compound & symmetry & system & functional & result & expt. \\
\hline
TiHf2NbO8 & #35 & - & PET-OMat-S (machine-learned potential) & frequency of the lowest Γ-point optical mode (negative values denote imaginary frequencies) 95.47 1/cm & - \\
chalcopyrite CuGaSe2 & - & pressurized to 4 GPa & DFT (PBE) & frequency of the lowest Γ-point optical mode (negative values denote imaginary frequencies) 44.96 1/cm & - \\
HfTa2 & #227 & lattice parameters set to HfV2 values & DFT (PBE) & frequency of the lowest Γ-point optical mode (negative values denote imaginary frequencies) 76.04 1/cm & - \\
orthorhombic BaF2 & - & - & r2SCAN meta-GGA & frequency of the lowest Γ-point optical mode (negative values denote imaginary frequencies) 42.57 1/cm; ⟨ε∞⟩ 2.456; n_avg (long-wavelength limit, mean over directions) 1.567 & refractive index = 1.518 (at 589 nm, 9-coordinate polymorph); BaF2 (Fm-3m): electronic permittivity = 2.12 (295 K, infrared reflectivity) \\
IrPtPd2Si4 & #6 & - & PET-OMat-S (machine-learned potential) & frequency of the lowest Γ-point optical mode (negative values denote imaginary frequencies) 63.66 1/cm & - \\
Al2PAs & R3m & - & DFT (PBE) & frequency of the lowest Γ-point optical mode (negative values denote imaginary frequencies) 64.17 1/cm; ⟨ε∞⟩ 8.760; n_avg (long-wavelength limit, mean over directions) 2.960; double refraction (ne − no) -0.002 & - \\
C15 TaV2 & Fd-3m & - & PET-OMAD-S (machine-learned potential) & frequency of the lowest Γ-point optical mode (negative values denote imaginary frequencies) 139.3 1/cm & - \\
γ-MoC & #187 & ε = +1% along [0001], all other strain components zero & DFT (PBE) & frequency of the lowest Γ-point optical mode (negative values denote imaginary frequencies) 492.1 1/cm & - \\
SnGe & #119 & - & r2SCAN meta-GGA & frequency of the lowest Γ-point optical mode (negative values denote imaginary frequencies) 44.52 1/cm & - \\
zinc-blende CdTe & #216 & (110) biaxial strain, ε = +0.5% & DFT (PBE) & frequency of the lowest Γ-point optical mode (negative values denote imaginary frequencies) 133.7 1/cm & - \\
Ga3AsP2O12 & #5 & +1.6% biaxial (100) strain at constant perpendicular cell length & DFT (PBEsol) & frequency of the lowest Γ-point optical mode (negative values denote imaginary frequencies) 45.01 1/cm; ⟨ε∞⟩ 2.840; n_avg (long-wavelength limit, mean over directions) 1.685 & - \\
rhombohedral perovskite GaLaO3 & - & (0001) biaxial strain, ε = +2.4% & PET-MAD-S 1.6+D3(BJ) (machine-learned potential) & frequency of the lowest Γ-point optical mode (negative values denote imaginary frequencies) 73.79 1/cm & - \\
cubic Li3Bi & - & (001) biaxial strain, ε = -1.2% & PBE+D3(BJ) & frequency of the lowest Γ-point optical mode (negative values denote imaginary frequencies) 183.4 1/cm & - \\
Ga4P3As & #115 & lattice parameters set to In4P3As values & DFT (PBE) & frequency of the lowest Γ-point optical mode (negative values denote imaginary frequencies) 67.39 1/cm & - \\
ZrTiN2Br2 & Pmm2 & on the lattice of ZrTiN2Cl2 & PBE+D3(BJ) & frequency of the lowest Γ-point optical mode (negative values denote imaginary frequencies) 59.73 1/cm & - \\
rock-salt NdS & - & -2.4% uniaxial strain parallel to [001] & CHGNet 0.3.0 (machine-learned potential) & frequency of the lowest Γ-point optical mode (negative values denote imaginary frequencies) 186.9 1/cm & - \\
BiSbCl6 & - & nanosheet & PET-OMAD-S (machine-learned potential) & frequency of the lowest Γ-point optical mode (negative values denote imaginary frequencies) -43.15 1/cm & - \\
Ge3C & #12 & - & PET-MAD-S 1.6 (machine-learned potential) & frequency of the lowest Γ-point optical mode (negative values denote imaginary frequencies) 47.85 1/cm & - \\
C & - & nanosheet, +1.2% in-plane biaxial strain & DFT (PBEsol) & frequency of the lowest Γ-point optical mode (negative values denote imaginary frequencies) 876.1 1/cm & - \\
Mg4N & #221 & - & revPBE & frequency of the lowest Γ-point optical mode (negative values denote imaginary frequencies) 214.2 1/cm & - \\
InAlSb2 & #115 & +1.6% uniaxial strain parallel to [001] & r2SCAN meta-GGA & frequency of the lowest Γ-point optical mode (negative values denote imaginary frequencies) 54.07 1/cm & - \\
TaSi4C5 & #156 & - & GFN1-xTB (tight binding) & frequency of the lowest Γ-point optical mode (negative values denote imaginary frequencies) 52.12 1/cm & - \\
Cs2LiSbI6 & #225 & (001) biaxial strain, ε = +1.5% & SevenNet-0 (machine-learned potential) & frequency of the lowest Γ-point optical mode (negative values denote imaginary frequencies) -65.41 1/cm & - \\
MgZnTe2 & #115 & - & DFT (PBEsol) & frequency of the lowest Γ-point optical mode (negative values denote imaginary frequencies) 52.92 1/cm & - \\